AlN<sub>7</sub>Sc<sub>5</sub>Y (R3m) by DFT-HSE06 => mean electron effective mass 0.29 electron masses
TiSi2-type Al<sub>2</sub>Ru, (100) biaxial strain, ε = -0.5% by DFT-PBEsol (remark: without LO-TO splitting) => highest zone-center phonon frequency 475 cm⁻¹
Li<sub>3</sub>NaS<sub>4</sub>Sr<sub>2</sub> (Cm) by DFT-PBEsol (remark: doubtful) => mean electron effective mass 0.67 electron masses
AlIn<sub>4</sub>P<sub>3</sub>Sb<sub>2</sub> (Imm2), at a pressure of 4 GPa by DFT-PBEsol (remark: without LO-TO splitting) => highest zone-center phonon frequency 397 cm⁻¹
BaBi<sub>2</sub>Ca<sub>2</sub>OSr (I4mm) by vdW-DF3-opt2 => calculated smallest direct gap 0.563 eV
NSc<sub>6</sub>Y<sub>2</sub> (Fm-3m) by SevenNet-0 (machine-learned potential) => shear modulus (Hill average) 7.00 GPa, Young's modulus (Hill average) 20.19 GPa, elastic constant C11 63.19 GPa, elastic constant C12 54.42 GPa, elastic constant C44 9.59 GPa, Poisson's ratio (Hill average) 0.441
HgSSeZn (P3m1), (0001) biaxial strain, ε = +3% by optPBE-vdW => volume 26 Å³ per atom
ordered PbGe<sub>3.5</sub>Si<sub>0.5</sub> (Cm) by DFT-PBEsol => formation energy 0.2 eV per atom
CuScSn (P6<sub>3</sub>mc) by HISS => calculated band gap 0.0 eV
Cl<sub>3</sub>Cu<sub>2</sub>HgI (P1) by DFT-HSE06 => highest zone-centre vibration of the computed cell 226.8 cm⁻¹
potassium indium tungstate (P-3m1) by PET-OMat-S (machine-learned potential) => bulk modulus 30 GPa
BiCdIS<sub>2</sub> (C2/m), constrained to the MgBiS<sub>2</sub>I lattice by PET-OMat-S (machine-learned potential) (remark: without LO-TO splitting) => highest zone-center phonon frequency 288 cm⁻¹
vanadium disilicide (Fddd) by DFT-PBEsol (remark: without LO-TO splitting) => highest zone-center phonon frequency 480 cm⁻¹
zinc-blende AlAs (F-43m), +1.5% biaxial strain in the (110) plane, other dimensions held by HISS => calculated band gap 2.3 eV [experimental value: unstrained AlAs (F-43m): band gap = 2.17 eV (300 K)]
ordered InAs<sub>0.4</sub>Sb<sub>0.6</sub> (Imm2), (001) biaxial strain, ε = -1.5% by PET-OMat-S (machine-learned potential) (remark: without LO-TO splitting) => highest zone-center phonon frequency 201 cm⁻¹
ordered W<sub>0.5</sub>Mo<sub>1.5</sub>Nb (Cmmm) by LDA (VWN) => density of states within about 0.2 eV of the Fermi level 0.538 states/eV per atom
Lu4SnN2S (P-6m2) by DFT-PBEsol => formation energy -1.6 eV per atom
InPdPtZr (Imm2) by MACE-MPA-0 (machine-learned potential) => volume 18 Å³ per atom
thallium(I) chloride (Cmcm) by r2SCAN+rVV10 => volume 29 Å³ per atom [experimental value: TlCl (Pm-3m): volume = 29.68 Å³/atom (diffraction)]
LiS<sub>2</sub>Y (P2/m) by DFT-r2SCAN => calculated smallest direct gap 2.737 eV
AuSnSr (P6<sub>3</sub>/mmc) by WC (remark: doubtful: it relaxed to a cell whose proportions differ from the given one's by over 8%) => density of states within about 0.2 eV of the Fermi level 0.648 states/eV per atom
As<sub>4</sub>BeSi<sub>2</sub>Zn (I-42m) by DFT (LDA) => hole mass (harmonic mean over directions) 0.173 m_e
BrH<sub>4</sub>ILi<sub>2</sub>O<sub>2</sub> (Pmm2), under uniaxial strain of +0.5% in the [001] direction by DFT (LDA) => static dielectric constant 11
Ag<sub>2</sub>CdHfSe<sub>2</sub>Te<sub>2</sub> (Fmm2) by DFT-r2SCAN (remark: doubtful) => mean electron effective mass 0.70 electron masses
ordered In<sub>0.2</sub>Al<sub>0.8</sub>P (R3m), +1% (0001) biaxial strain, out-of-plane dimension fixed by DFT-HSE06 => calculated band gap 1.9 eV
HfMg<sub>3</sub>Sc<sub>6</sub>Ti<sub>2</sub> (Cmmm) by DFT-r2SCAN => density 3.788 g/cm³, mean distance to the nearest neighbour 3.095 Å, lattice constant a 4.537 Å, lattice constant b 13.65 Å, lattice constant c 8.730 Å, mean distance from Hf to its 12 nearest neighbours 3.123 Å
PbGe3O8 (R-3) by DFT-r2SCAN => volume 10 Å³ per atom
t-selenium, +4.5% (0001) biaxial strain, out-of-plane dimension fixed by r2SCAN+rVV10 => calculated smallest direct gap 1.416 eV [experimental value: unstrained Se (P3221): smallest direct gap = 1.95 eV (at an unstated temperature)]
AlAsGa<sub>3</sub>Sb<sub>3</sub> (Pmm2) by DFT-PBEsol => volume 27 Å³ per atom
Ag<sub>3</sub>CaMg<sub>2</sub> (P4/mmm) by DFT-r2SCAN => density of states within about 0.2 eV of the Fermi level 0.367 states/eV per atom
CaMo<sub>2</sub>O<sub>4</sub> (I4<sub>1</sub>/amd), under uniaxial strain of +3.6% in the [100] direction by LAK => largest spin moment on one atom 2.259 μB
BFSe (Amm2) by RPA@r2SCAN => formation energy -1.3 eV per atom